DFT results

* HoTiGe [P4/nmm]: WC electronic density of states near the Fermi level (within about 0.2 eV) 6.144 states/eV per atom, DOS spin polarization near E_F -85.06 %, highest spin moment of any atom 3.633 μB [measured: ordered moment = 10 μB (for Ho, at 2 K, by neutron diffraction, on a powder)]
* Ge2LaNi2Zr [P-3m1, no. 164]: vdW-DF-C09 electronic density of states near the Fermi level (within about 0.2 eV) 0.604 states/eV per atom